Calculated properties

Formula & Space group & Functional & Remark & Result & experiment \\
\hline
magnesium iridium antimonide MgIrSb & F$\bar{4}$3m, cubic & r²SCAN & - & density 9.35 g/cm³; cohesive energy 4.24 eV/atom; states at Fermi level 0.57 per eV per atom & - \\
tantalum iodide TaI$_4$ & Cmc2$_1$, orthorhombic & r²SCAN+rVV10 & - & calculated band gap 0.72 eV & - \\
Th2Ni17-type Y$_2$Co$_{17}$ & - & r²SCAN & the magnetic order is undecided & magnetic moment 1.50 μB/atom & saturation moment per atom 1.47 μB (Th2Ni17 type, 4.2 K) \\
cubic ZrO$_2$ & - & HSE & - & calculated band gap 5.00 eV & band gap 5.8 eV (cubic fluorite, indirect) \\
rubidium barium niobium oxide RbBa$_2$Nb$_3$O$_{10}$ & P1, triclinic & HSE & - & calculated least direct gap 4.07 eV; density 5.69 g/cm³; energy above competing phases 41 meV/atom & - \\
rock salt ZrC & - & GGA-PBEsol & - & volume 12.7 Å³/atom & volume 12.98 Å³/atom (298 K, diffraction) \\
hexagonal RbK₂Cd₃Sb₃ & P6̄2m & a learned potential & - & height above the crystal of the lowest other structure that a search finds, as a learned potential alone relaxes both -20 meV per atom & - \\
barium molybdenum oxide BaMo$_2$O$_4$ & P2$_1$/m, monoclinic & r²SCAN+U & - & calculated least direct gap 2.61 eV & - \\
Cr-Ru compound CrRu & Cmcm, orthorhombic & r²SCAN & - & magnetic moment 0.00 μB/atom & - \\
BaAlSiH & P3m1, trigonal & r²SCAN & - & volume 21.2 Å³/atom & - \\
ScPt2 & Immm & r²SCAN & - & calculated band gap 0.00 eV & ScPt2 (Laves, Fd-3m): band gap 0 eV (a metal, no gap) \\
lithium tin silicide Li$_9$Sn$_2$Si & P2/m, monoclinic & r²SCAN & - & calculated band gap 0.00 eV & - \\